- CuInF4 (C2/m): LDA volume 13.0 Å³/atom
- monoclinic Cs3Bi7Se12 (Cm, monoclinic), uniaxial strain ∥ [100]: -1%: PBEsol m_e* 0.20 m0
- rhombohedral PbZnTe2 (R-3m, rhombohedral): PBEsol volume 27.6 Å³/atom
- cubic LaB6 (lanthanum hexaboride) (Pm-3m, cubic), shear strain of +4.5% between the [110] and [001] directions: PBE mean distance to the closest neighbouring atom 1.849 Å, shortest B–neighbor distance in the first coordination shell 1.660 Å, distance from boron to the furthest atom in its first coordination sphere 1.769 Å
- PbSe (lead monoselenide), 2D form, +1% in-plane uniaxial strain perpendicular to the shortest lattice vector: rVV10 computed electronic band gap 1.13 eV
- hexagonal WMoSe4 (P-6m2, hexagonal), under biaxial strain of +0.5% in the (0001) plane: GW (G0W0 from PBE) computed electronic band gap 1.17 eV [experiment: Mo0.5W0.5Se2 (monolayer, P63/mmc): optical gap = 1.57 eV (monolayer, 300 K, photoluminescence)]
- orthorhombic Pb2ZrTiO6 (lead zirconate titanate 50/50) (Pmm2, orthorhombic), +1% (001) biaxial strain, out-of-plane dimension fixed: LDA+U computed direct gap E_g,dir 2.682 eV
- orthorhombic Sb2V2O7 (Imma, orthorhombic): PBE+U cell parameter a 7.159 Å, unit-cell edge length b 10.22 Å, c-axis lattice parameter 7.396 Å
- ScAl3N4 (P3m1), at 16 GPa: PBEsol static dielectric constant ε_0 9.5 [experiment: Sc0.25Al0.75N (alloy, wurtzite, P63mc): static permittivity = 22 (film, along c, 300 K, capacitance-voltage)]
- orthorhombic Hf2SnGeO8 (Cmmm, orthorhombic), under biaxial strain of +0.75% in the (010) plane: r2SCAN m_e* 0.35 m0
- cubic K3W4O12 (Im-3m, cubic), uniaxial strain ∥ [001]: +2%: PBEsol density ρ 7.281 g/cm^3, mean distance to the closest neighbouring atom 2.074 Å, shortest O–neighbor distance in the first coordination shell 1.938 Å, distance from oxygen to the furthest atom in its first coordination sphere 1.982 Å, strain averaged over the two transverse directions -0.253 %
- tetragonal KGdIr2Se6 (P4/mmm, tetragonal), under biaxial strain of +1.2% in the (001) plane: PET-OMat-S (machine-learned potential) volume 24.1 Å³/atom
- trigonal Ga3NPAs (P3m1, trigonal): PBEsol ΔE_f -0.18 eV/atom
- monoclinic PtPdSi2 (P2_1/m, monoclinic): PBE volume 15.2 Å³/atom
- rhombohedral GaAlBi2 (R3m, rhombohedral): PBE+rVV10L computed electronic band gap 0.00 eV
- WMoS4 (Pm): PBE+D3(BJ) volume 17.3 Å³/atom